| Compound | Symmetry | Case | Theory | Remark | Average volume per atom [A^3/atom] | expt. |
|---|---|---|---|---|---|---|
| tetragonal ordered Mg0.2Cd0.8O | I4/m | uniaxially strained by -2% along [100] | HSE06 | - | 12 | - |
| Li2GeTe3 | Imm2 | - | HSE06 | - | 30 | - |
| trigonal Rb3ClBr2 | P-3m1 | - | LDA | - | 36 | - |
| anti-K2NiF4-type Ca4Bi2O | - | - | vdW-DF-C09 | - | 26 | - |
| scheelite-type BaWO4 | - | (100)-plane biaxial strain: -2% | r2SCAN | - | 17 | - |
| tetragonal BeMnSe2 | I-42d | - | PBEsol | - | 20 | - |
| YSeCl | Pmmn | - | r2SCAN+D3(BJ) | - | 29 | - |
| orthorhombic YInPb2O7 | Imma | - | HSE06 | - | 13 | - |
| tetragonal NpFe2Si2 | I4/mmm | - | r2SCAN | doubtful: it relaxed to a cell whose proportions differ from the given one's by over 8% | 16 | - |
| trigonal CdZn5Se4Te2 | P31m | (0001)-plane biaxial strain: -0.8% | r2SCAN | - | 25 | - |
| tetragonal GeS2 | I-42d | uniaxially strained by +3% along [001] | HSE06 | - | 25 | unstrained GeS2 (I-42d): volume = 22.88 Å³/atom (diffraction) |
| trigonal Ni3CuAl2 | P3m1 | (11-20)-plane biaxial strain: +2.4% | HISS | - | 12 | - |
| tetragonal CO2 | P4_2/mnm | under 2 GPa pressure | rVV10 | - | 12 | CO2 (Pa-3) at ambient pressure: volume = 14.82 Å³/atom (150 K, diffraction) |
| C8H2Cl4O4 | C2/m | - | HSE06+D3 | - | 15 | - |
| orthorhombic C10H6N4O4 | Fmmm | under 0.5 GPa pressure | LDA | - | 9 | C10H6N4O4 (Fmmm) at ambient pressure: volume = 9.86 Å³/atom (293 K, diffraction) |
| trigonal NbSn2SSe5 | P3m1 | under 3 GPa pressure | r2SCAN+D3(BJ) | - | 23 | - |